First-principles data

Crystal; Symmetry; Case; Method; Result; measured
Pd5Ni; #65; -; HSE06; cell volume per atom 14.6 A^3/atom; -
ordered Ga0.25Al0.75P0.75Sb0.25; #8; -; PET-OMat-S (machine-learned potential); lowest optical-branch frequency at the BZ center (negative for an imaginary mode) 59.42 cm⁻¹; -
Sr2As2O2Se3; C2/m; -; MACE-MPA-0 (machine-learned potential); ΔEf -1.48 eV atom⁻¹; -
CoPdO2 delafossite; -; at 5 GPa; TM; near-Fermi-level density of states (DOS, window half-width ≈ 0.2 eV) 0.127 states/eV per atom; -
zinc tungstate; #88; -; PET-OMAD-S (machine-learned potential); cell volume per atom 11.0 A^3/atom; ZnWO4 (P2/c): volume = 11.07 Å³/atom (293 K, diffraction)
LiScNiPb; F-43m; -; mBEEF; cell volume per atom 16.1 A^3/atom; -
Al4YIn; #164; -; PBEsol; lowest optical-branch frequency at the BZ center (negative for an imaginary mode) 51.27 cm⁻¹; -
2H-copper aluminum oxide; #194; -1.5% uniaxial strain along [1-100]; rigid-ion Morse (force field); cell volume per atom 9.8 A^3/atom; unstrained CuAlO2 (P63/mmc): volume = 9.99 Å³/atom (diffraction)